DFT results

[rVV10] triclinic Al4SeS3Cl4 (P1): bulk modulus = 19 GPa
[DD-RSH-CAM] γ-indium monoselenide (R3m), +3.38% [1-100]/[11-20] shear strain: theoretical smallest direct gap = 1.486 eV [experimental value: unstrained InSe (rhombohedral, R3m): smallest direct gap = 1.35 eV]
[TASK] monoclinic Lu2TaBiO8 (C2): theoretical smallest direct gap = 2.430 eV
[rev-vdW-DF2] 1T-hafnium diselenide (P-3m1), +2.4% [1-100]/[11-20] shear strain: theoretical smallest direct gap = 1.219 eV [experimental value: unstrained HfSe2 (1T, P-3m1): smallest direct gap = 2.02 eV (reflectivity)]
[DFT (PBEsol)] LiNbO3-type ZnGeO3 (R3c) (remark: without LO-TO splitting): highest zone-center phonon = 714 cm-1
[DFT (PBEsol)] Mg4Cu3Ga (P4/mmm): bulk modulus = 69 GPa
[MACE-MPA-0 (machine-learned potential)] hexagonal vanadium disilicide, (11-20)-plane biaxial strain: +2%, cell clamped out of plane: energy relative to the unstrained cell = 16.53 meV/atom, mean in-plane stress, positive in tension = 9.849 GPa
[r2SCAN meta-GGA] orthorhombic Cs2PdClBr3 (Amm2) (remark: doubtful): hole mass (harmonic mean over directions) = 3.925 m_e
[Stillinger-Weber (force field)] tetragonal ordered ZnS0.8Te0.2 (I-4m2): shear modulus (Hill average) = 26.67 GPa, Young's modulus (Hill average) = 72.68 GPa, elastic constant C11 = 159.7 GPa, elastic constant C12 = 62.11 GPa, elastic constant C13 = 67.73 GPa, elastic constant C33 = 99.49 GPa
[r2SCAN meta-GGA] hexagonal YPd2Al3 (P6/mmm), under biaxial strain of -1.5% in the (10-10) plane: lowest optical phonon at the zone centre (negative if imaginary) = 129.7 cm⁻¹
[DFT (PBEsol)] cubic ordered Ba0.75Sr0.25O (Pm-3m), +4.5% [110]/[001] shear strain (remark: without LO-TO splitting): highest zone-center phonon = 223 cm-1
[TPSSh] monoclinic GeHfO3 (P21/m): theoretical band gap = 3.30 eV